{"compound": "Pt2S3", "space_group": "R-3m", "method": "r²SCAN+rVV10", "V/N [Å³ per atom]": 18.0}
{"compound": "monoclinic SrSnV2WO11", "space_group": "Pc, No. 7", "method": "r2SCAN", "V/N [Å³ per atom]": 14.7}
{"compound": "MgCdGe2As4", "space_group": "I-4", "method": "r²SCAN+rVV10", "V/N [Å³ per atom]": 24.6}
{"compound": "orthorhombic CrB", "space_group": "Cmcm, No. 63", "method": "r2SCAN", "V/N [Å³ per atom]": 8.3, "expt.": "volume = 8.50 Å³/atom (diffraction)"}
{"compound": "tetragonal Re2Al3Si", "space_group": "P4mm, No. 99", "method": "r2SCAN", "V/N [Å³ per atom]": 13.9}
{"compound": "hexagonal Cu3Ge", "space_group": "P63/mmc, No. 194", "method": "r2SCAN", "V/N [Å³ per atom]": 12.3}
{"compound": "hexagonal NiFe2GaTe2", "space_group": "P63/mmc, No. 194", "method": "r2SCAN", "V/N [Å³ per atom]": 20.3}
{"compound": "ScAlTiO5", "space_group": "Pnma", "method": "r2SCAN", "V/N [Å³ per atom]": 11.3}
{"compound": "Ti8CN6", "space_group": "Fm-3m", "method": "r2SCAN", "V/N [Å³ per atom]": 10.2}
{"compound": "cubic Sc2NiRu", "space_group": "Fm-3m, No. 225", "method": "revTPSS", "V/N [Å³ per atom]": 15.7}
{"compound": "rhombohedral Cu3RuO6", "space_group": "R-3, No. 148", "method": "r2SCAN", "V/N [Å³ per atom]": 10.1}
{"compound": "hexagonal ordered W0.5Mo0.5Te2", "space_group": "P-6m2, No. 187", "method": "HSE06+D3", "V/N [Å³ per atom]": 23.0}
{"compound": "rhombohedral BiGeSe3", "space_group": "R3m, No. 160", "method": "r²SCAN+rVV10", "V/N [Å³ per atom]": 25.4}
{"compound": "rhombohedral NaLaFe6Pt2Sb24", "space_group": "R-3, No. 148", "method": "r²SCANh", "V/N [Å³ per atom]": 22.6}
{"compound": "trigonal CoGa", "space_group": "P-31m, No. 162", "method": "r2SCAN", "V/N [Å³ per atom]": 12.1, "expt.": "CoGa (Pm-3m): volume = 11.92 Å³/atom (diffraction)"}
{"compound": "MgB4", "space_group": "P6/mmm", "method": "r²SCAN+rVV10", "V/N [Å³ per atom]": 8.5, "expt.": "MgB4 (Pnma): volume = 9.04 Å³/atom (diffraction)"}
{"compound": "cubic Fe4Co3Ni", "space_group": "Im-3m, No. 229", "method": "r2SCAN", "V/N [Å³ per atom]": 11.4}
{"compound": "Sc2Ge2O7", "space_group": "Fd-3m", "method": "r2SCAN", "V/N [Å³ per atom]": 10.1}
{"compound": "Zr2SiN4", "space_group": "Fd-3m", "method": "r2SCAN", "V/N [Å³ per atom]": 11.8}
{"compound": "trigonal Zn2InPSe2", "space_group": "P3m1, No. 156", "method": "r²SCAN+rVV10", "V/N [Å³ per atom]": 23.6}
{"compound": "monoclinic Li2MgNb4O8", "space_group": "P2/m, No. 10", "method": "r2SCAN", "V/N [Å³ per atom]": 10.3}
{"compound": "PbSb2O6-type SrSb2O6", "method": "r²SCAN+rVV10", "V/N [Å³ per atom]": 14.3, "expt.": "volume = 14.35 Å³/atom (294 K, diffraction)"}
{"compound": "tetragonal TeO", "space_group": "P42/mmc, No. 131", "method": "HSE06", "V/N [Å³ per atom]": 18.4}
{"compound": "tetragonal Na4TeO5", "space_group": "I4/m, No. 87", "method": "r2SCAN", "V/N [Å³ per atom]": 12.5, "expt.": "Na4TeO5 (P-1): volume = 11.88 Å³/atom (diffraction)"}
{"compound": "trigonal Be4GeO6", "space_group": "P3, No. 143", "method": "HSE06", "V/N [Å³ per atom]": 8.5}
{"compound": "tetragonal CsZn2Bi2", "space_group": "I4/mmm, No. 139", "method": "r2SCAN", "V/N [Å³ per atom]": 32.4}
{"compound": "rhombohedral Ge2Se3", "space_group": "R-3m, No. 166", "method": "vdW-DF3-opt2", "V/N [Å³ per atom]": 22.1}
{"compound": "hexagonal Mg2BeB2C", "space_group": "P-6m2, No. 187", "method": "r2SCAN", "V/N [Å³ per atom]": 9.6}
{"compound": "monoclinic CuScO2", "space_group": "P2/c, No. 13", "method": "HSE06", "V/N [Å³ per atom]": 12.3, "expt.": "CuScO2 (P63/mmc): volume = 12.79 Å³/atom (250 K, diffraction)"}
{"compound": "monoclinic LaAgRu4O12", "space_group": "C2/m, No. 12", "method": "r2SCAN", "V/N [Å³ per atom]": 13.0}
{"compound": "monoclinic Sr5Ga6O14", "space_group": "P21/c, No. 14", "method": "r2SCAN", "V/N [Å³ per atom]": 14.5}
{"compound": "ThHfSnO6", "space_group": "Pna21", "method": "r2SCAN", "V/N [Å³ per atom]": 13.2}